crystal; symmetry; case; measured; functional; remark; theoretical bandgap energy [eV]
lapieite (CuNiSbS3); -; (010)-oriented surface, film thickness 11.1 Å; -; GGA-PBEsol; doubtful: the gap is so narrow that the bands may be crossed or inverted; 0.1
ordered In0.75Al0.25P0.5As0.5; No. 35; -; -; GW (G₀W₀@PBE); -; 1.2
gold tin antimonide AuSnSb; No. 198; (001)-oriented surface, film thickness 13.3 Å; -; r²SCAN; -; 0.0
Mg2Pd4Sn3; -; (001) film, about 9 Å thick ({0001} on the underlying hexagonal axes); -; MVS; -; 0.0
Ag2SiSe3; No. 14; (010)-oriented surface, film thickness 10.3 Å; -; HSE06; -; 2.5
Sb2SSe2; No. 12; -; Sb2SSe2 (alloy, Pnma): band gap = 1.25 eV (nanostructure, optical absorption); HSE06+D3(BJ); doubtful: the gap is so narrow that the bands may be crossed or inverted; 0.0
ordered In0.5Ga0.5P; No. 65; -; "In0.5Ga0.5P (phase not stated): band gap = 1.86 eV (lattice-matched to GaAs; varies with ordering)"; HSE06; -; 1.9
Y6SbTe3S2; No. 12; (010)-oriented surface, film thickness 6.2 Å; -; HISS; -; 0.0
Pt5Ni; P-62m; (10-10) surface, 16.3 Å film; -; HSE06; -; 0.0
Pt5In2 intermetallic; No. 66; -; -; HSE06; -; 0.0
HBiSe2O6; No. 36; 2D sheet, 1L nanosheet; -; PBEsol+D3(BJ); -; 3.4
hafnium oxide Hf4O; No. 43; -; -; HISS; -; 0.0